DFT results

crystal	symmetry	case	theory	remark	result	experiment
W<sub>2</sub>S<sub>3</sub>Se	-	two-dimensional crystal, +4% biaxial strain in its plane	MS2	doubtful	electron affinity 4.75 eV	-
Mo<sub>3</sub>WS<sub>8</sub>	Cm	-	DFT (LDA)	-	theoretical smallest direct gap 1.401 eV	-
ZnHgS<sub>2</sub>	P2	+1.2% uniaxial strain along [001]	DFT (PBEsol)	-	mean electron mass 0.13 electron masses	-
ScInN2	R-3m	-	WC	-	theoretical smallest direct gap 2.558 eV	-
NbTaC	P3m1	+1.5% biaxial strain in the (10-10) plane	DFT (PBEsol)	doubtful: the k-mesh, or the interpolation on it, may be too coarse	density of states within about 0.2 eV of the Fermi level 0.282 states/eV per atom	-
CdI<sub>2</sub>	-	two-dimensional crystal, +1.5% biaxial strain in its plane	SevenNet-0 (machine-learned potential)	without LO-TO splitting	top optical phonon 113 cm⁻¹	-
In6Te2Se3S	Cm	-3% biaxial strain in the (010) plane	PBE+D3	-	theoretical band gap 0.24 eV	-
B-phase VO<sub>2</sub>	-	-	DFT (PBE)	-	volume 11.4 Å³ per atom	volume 11.42 Å³/atom (diffraction)
cubic perovskite KNiF3	Pm-3m	-3% biaxial strain in the (001) plane	DFT (PBE)	-	net moment 0.00 μB per atom	-
MnCaGeO<sub>5</sub>	C2/c	-	PBE+U	-	volume 11.9 Å³ per atom	-
SnGe<sub>6</sub>C	P3m1	+2% uniaxial strain along [0001]	DFT (PBEsol)	-	density of states within about 0.2 eV of the Fermi level 0.071 states/eV per atom; energy relative to the unstrained cell 4.342 meV/atom; uniaxial stress, positive in tension 3.251 GPa	-
TaZr<sub>2</sub>TiSe<sub>8</sub>	C2/m	+1.5% biaxial strain in the (100) plane	DFT (r2SCAN)	doubtful: the average over energy may be far from the value at the Fermi level itself, and can even change the other way	density of states within about 0.4 eV of the Fermi level 0.309 states/eV per atom	-
Nb2VRe	P2/m	-	rev-vdW-DF2	-	density of states within about 0.2 eV of the Fermi level 0.744 states/eV per atom; mean Fermi velocity 5.139 10⁵ m/s	-
SnMn<sub>3</sub>	P6<sub>3</sub>/mmc	-	DFT (PBEsol)	-	net moment 1.26 μB per atom	-
PtTiS<sub>4</sub>	P2/m	-	PBE+D3(BJ)	-	volume 18.2 Å³ per atom	-
GaInSeTe	P-6m2	-	PBE+D3(BJ)	-	energy of formation -0.35 eV per atom	-
PbFBr	P4/nmm	-	HSE06@PBE	-	theoretical band gap 3.43 eV	-
B2NP	P3m1	-	DFT (PBEsol)	doubtful: the gap is so narrow that the bands may be crossed or inverted	theoretical smallest direct gap 0.876 eV	-
CoFeLu<sub>2</sub>C<sub>2</sub>	Pmmm	+2.4% biaxial strain in the (100) plane	PET-OMat-S (machine-learned potential)	-	energy relative to the unstrained cell 16.28 meV/atom; mean in-plane stress, positive in tension 7.249 GPa	-
YMgKN<sub>2</sub>	P-4m2	at 1 GPa	DFT (PBEsol)	-	change in volume -2.550 %	-
TaBaSbO<sub>6</sub>	F-43m	-	DFT (PBE)	doubtful	hole mass (harmonic mean over directions) 1.476 m_e	-
modified-fluorite RuO<sub>2</sub>	-	-	DFT (LDA)	-	lattice constant a 4.779 Å; density 8.097 g/cm³; mean distance to the nearest neighbour 1.957 Å	a = 4.859 Å (time-of-flight neutron powder diffraction); RuO2 (tetragonal, P42/mnm): density 6.97 g/cm³ (relative density)
rhombohedral K4ZnSbAs	R3m	-	DFT (PBE)	-	energy of formation -0.45 eV per atom	-
Zn<sub>4</sub>MgS<sub>4</sub>Se	R3m	-0.75% uniaxial strain along [1-100]	DFT (LDA)	-	lattice constant a 3.806 Å; lattice constant c 47.16 Å; density 4.130 g/cm³; mean distance to the nearest neighbour 2.318 Å; shortest distance from Zn to its first shell of neighbours 2.294 Å; longest distance from Zn to its first shell of neighbours 2.410 Å	-
NbHf<sub>4</sub>CrN<sub>6</sub>	P-3m1	-	PET-OMat-S (machine-learned potential)	-	shear modulus (Hill average) 131.3 GPa; Young's modulus (Hill average) 335.8 GPa; elastic constant C11 428.1 GPa; elastic constant C12 152.8 GPa; elastic constant C13 192.4 GPa; elastic constant C33 351.6 GPa	-
wurtzite MgTe	-	-	DFT (PBEsol)	-	bulk modulus 37 GPa	-
La2PbZrO6	R-3	-	SevenNet-0 (machine-learned potential)	-	lowest optical phonon at the zone centre (negative if imaginary) 72.28 cm⁻¹	-
Co<sub>2</sub>RhAl	R-3m	-	RPBE	-	density of states within about 0.2 eV of the Fermi level 1.185 states/eV per atom; mean Fermi velocity 2.440 10⁵ m/s; spin polarisation near the Fermi level -31.64 %; largest spin moment on one atom 1.222 μB	-
γ-SnF<sub>2</sub>	-	-	HSE06@PBE	-	theoretical band gap 4.01 eV	-
WMoZrHf<sub>3</sub>N<sub>6</sub>	R3	+2.4% biaxial strain in the (0001) plane	DFT (r2SCAN)	-	volume 11.7 Å³ per atom	-
MgSiO2I2	Pmm2	-	SevenNet-0 (machine-learned potential)	doubtful: it includes the strain energy of another functional's geometry	energy of formation -1.50 eV per atom	-
MnRuLa<sub>2</sub>O<sub>6</sub>	Fm-3m	-	DFT (PBE)	-	net moment 0.40 μB per atom	-